Simulation summary

Compound & Symmetry & Case & Theory & Remark & Top optical phonon [cm-1] & observed \\
\hline
Sc$_{3}$Zr$_{2}$TiCo$_{6}$ & Cmmm & +2.4% biaxial (001) strain at constant perpendicular cell length & r2SCAN meta-GGA & doubtful; without LO-TO splitting & 279 & - \\
cadmium germanium diphosphide chalcopyrite & - & - & r2SCAN meta-GGA & without LO-TO splitting & 383 & - \\
OsSb$_{4}$ & C222$_{1}$ & - & r2SCAN meta-GGA & without LO-TO splitting & 214 & - \\
MgSc$_{2}$Co$_{2}$ & Immm & external pressure of 1.5 GPa & r2SCAN meta-GGA & without LO-TO splitting & 337 & - \\
Ga$_{8}$P$_{7}$As & P3m1 & - & DFT (PBEsol) & without LO-TO splitting & 383 & - \\
BaPtAu4 & Cmmm & at 1 GPa & DFT (PBEsol) & without LO-TO splitting & 184 & - \\
BSbO4 & F-43m & - & r2SCAN meta-GGA & without LO-TO splitting & 1144 & - \\
InVO4 & F-43m & - & r2SCAN meta-GGA & without LO-TO splitting & 1002 & InVO4 (Cmcm): highest zone-centre phonon = 918 cm⁻¹ (Raman) \\
Ba$_{2}$SrCaO$_{4}$ & P2/m & shear strain of +5.4% between the [100] and [010] directions & r2SCAN+D3(BJ) & without LO-TO splitting & 447 & - \\
NbNiSn & F$\bar{4}$3m & external pressure of 3 GPa & DFT-LDA & without LO-TO splitting & 236 & - \\
CaLaPdZn$_{2}$ & Imm2 & -1.2% isotropic strain within the (100) plane & r2SCAN meta-GGA & without LO-TO splitting & 241 & - \\
Sc$_{6}$GaN$_{7}$ & I4/mmm & - & DFT (PBEsol) & without LO-TO splitting & 690 & - \\